{"formula": "ZrAl3", "sg": "Pm-3m", "case": "at 12 GPa", "xc": "PBEsol", "remark": "without LO-TO splitting", "highest zone-center phonon [cm⁻¹]": 382}
{"formula": "ordered Cd₀.₂Zn₀.₈S", "sg": "R3m", "case": "+1.8% shear strain between [0001] and [11-20]", "xc": "RS-DDH", "calculated smallest direct gap [eV]": 2.934, "experimental value": "Cd0.2Zn0.8S (alloy, F-43m): band gap 3.25 eV (film, 190 nm, optical absorption)"}
{"formula": "Sr4PbSe5", "sg": "I4/m", "case": "on the lattice of Sr4PbS5", "xc": "r2SCAN", "mean distance to the nearest neighbour [Å]": 3.008, "mean distance from the Se site to its 6 nearest neighbours [Å]": 3.016}
{"formula": "SnCu₂Ba", "sg": "R-3m", "case": "on the lattice of BaAu2Sn", "xc": "HSE06", "density of states within about 0.2 eV of the Fermi level [states/eV per atom]": 0.221, "mean Fermi velocity [10⁵ m/s]": 8.011}
{"formula": "Al₃As₂P", "sg": "P3m1", "xc": "HSE06", "calculated band gap [eV]": 2.06}
{"formula": "Ru₂AlB₂", "sg": "P4/mbm", "xc": "vdW-DF3-opt2", "calculated band gap [eV]": 0.00}
{"formula": "SnGeSi", "sg": "C2/m", "xc": "GFN1-xTB (tight binding)", "lowest optical phonon at the zone centre (negative if imaginary) [cm⁻¹]": 49.14}
{"formula": "ordered Ba₀.₅Sr₀.₅ICl", "sg": "R3m", "xc": "PBEsol", "hole mass (harmonic mean over directions) [m_e]": 1.005, "highest zone-centre vibration of the computed cell [cm⁻¹]": 147.9}
{"formula": "SnPbTi2O6", "sg": "I4mm", "xc": "r2SCAN", "volume [Å³ per atom]": 13.3}
{"formula": "LaSbO₄ (lanthanum orthoantimonate)", "sg": "I4₁/a", "xc": "HSE06", "volume [Å³ per atom]": 14.3}
{"formula": "ZnBe₃SeTe₃", "sg": "Pm", "xc": "r2SCAN", "lowest optical phonon at the zone centre (negative if imaginary) [cm⁻¹]": 58.00}
{"formula": "PbZrBa₂O₆", "sg": "Fm-3m", "xc": "r²SCAN+rVV10", "remark": "doubtful", "hole mass (harmonic mean over directions) [m_e]": 1.283}
{"formula": "GaZn₂Cd", "sg": "P4/mmm", "case": "on the lattice of AuZn2Ga", "xc": "vdW-DF3-opt1", "density of states within about 0.2 eV of the Fermi level [states/eV per atom]": 0.256}
{"formula": "Cr₂WV", "sg": "Fm-3m", "xc": "r2SCAN", "bulk modulus [GPa]": 272}
{"formula": "PtLuP", "sg": "Amm2", "xc": "PBEsol", "volume [Å³ per atom]": 17.7}
{"formula": "Zn₂BeCdS₄", "sg": "P3m1", "xc": "HSE06+BSE", "refractive index at 589 nm with excitons": 2.549}
{"formula": "Pb₃SnSTeSe₂", "sg": "Pmm2", "case": "+2% uniaxial strain along [100]", "xc": "optB88-vdW", "lowest optical phonon at the zone centre (negative if imaginary) [cm⁻¹]": -37.75}
{"formula": "Cu₃O", "sg": "P6₃22", "xc": "PBEsol", "remark": "without LO-TO splitting", "highest zone-center phonon [cm⁻¹]": 373}
{"formula": "L10 iron platinum", "sg": "P4/mmm", "case": "at 6 GPa", "xc": "MEAM (force field)", "remark": "without LO-TO splitting", "highest zone-center phonon [cm⁻¹]": 239}
{"formula": "Ga₂Ti₆C", "sg": "P4/mmm", "xc": "r2SCAN", "remark": "without LO-TO splitting", "highest zone-center phonon [cm⁻¹]": 704}
{"formula": "Al₇CuCa₂", "sg": "P4mm", "xc": "LDA", "density of states within about 0.2 eV of the Fermi level [states/eV per atom]": 0.255}
{"formula": "CuAg₂SbTe₄", "sg": "I-42m", "case": "+1% uniaxial strain along [100]", "xc": "PET-OMAD-S (machine-learned potential)", "lowest optical phonon at the zone centre (negative if imaginary) [cm⁻¹]": 27.62}
{"formula": "AgPd₃", "sg": "R-3m", "xc": "WC", "density of states within about 0.4 eV of the Fermi level [states/eV per atom]": 1.011}
{"formula": "Na2SrSnCl6", "sg": "R3", "xc": "B3LYP+SOC", "bulk modulus [GPa]": 21}